First-principles data

compound, symmetry, case, experiment, method, remark, result
SrNiCuSi, "R3m, #160", with the lattice vectors of SrNiCuGa, -, r2SCAN meta-GGA, doubtful, "Drude plasma energy (along c) 1.338 eV; resistivity times mean free path, ρλ (along c) 116.2 10⁻¹⁶ Ω m²"
NaMoTl2F6, "Fm-3m, #225", +1% (111) biaxial strain, unstrained NaMoTl2F6 (Fm-3m): volume = 16.17 Å³/atom (diffraction), PET-OMat-S (machine-learned potential), -, volume 17.3 Å³/atom
Na2BaP2, "I4/mmm, #139", -, -, vdW-DF-C09, -, volume 24.5 Å³/atom
Al2S2Se, "Imm2, #44", -, -, HSE06 hybrid DFT, -, calculated band gap 2.17 eV
MnFeCoSn, "Pmmm, #47", -, -, r2SCAN meta-GGA, -, density of states within about 0.2 eV of the Fermi level 0.505 states/eV per atom; mean Fermi velocity 4.694 10⁵ m/s; spin polarisation near the Fermi level -15.75 %; largest spin moment on one atom 3.557 μB
CaYCd2, "Fm-3m, #225", -, -, rMS-RPBEl, -, density of states within about 0.2 eV of the Fermi level 0.575 states/eV per atom; mean Fermi velocity 5.950 10⁵ m/s
MgInAlTe4, "I-4, #82", -, -, TASK, -, calculated band gap 2.22 eV
ScTlSnBr6, P312, -, -, DFT (PBEsol), -, formation energy -1.35 eV/atom
CdPbTe2, "R-3m, #166", -, -, DFT (PBEsol), without LO-TO splitting, highest zone-center phonon frequency 112 cm-1
Y3InS, "Pm-3m, #221", -, -, r2SCAN meta-GGA, -, "density of states within about 0.2 eV of the Fermi level 0.474 states/eV per atom; Drude plasma energy (mean over directions) 3.140 eV; resistivity times mean free path, ρλ (mean over directions) 24.38 10⁻¹⁶ Ω m²"
Si2GeC, "P-4m2, #115", -, -, HSE12s, doubtful: the cell and its end members may not have kept one structure, energy of mixing from SiC and SiGe in the F-43m structure 488.4 meV/atom
Hf2Ge2SeS, "P4mm, #99", -, -, r²SCANh, -, volume 17.9 Å³/atom
MgCdZn2S4, P-42m, -, -, r2SCAN meta-GGA, -, static dielectric constant 8.1
In2NBi, "P4/nmm, #129", -, -, HSE06 hybrid DFT, -, formation energy 0.36 eV/atom
MoGeO2, R-3m, -1% uniaxial strain along [11-20], -, r2SCAN meta-GGA, -, lowest optical phonon at the zone centre (negative if imaginary) 81.04 cm⁻¹
YHBr2, "P6_3/mmc, #194", +1.2% (0001) biaxial strain, -, DFT-LDA, -, volume 21.0 Å³/atom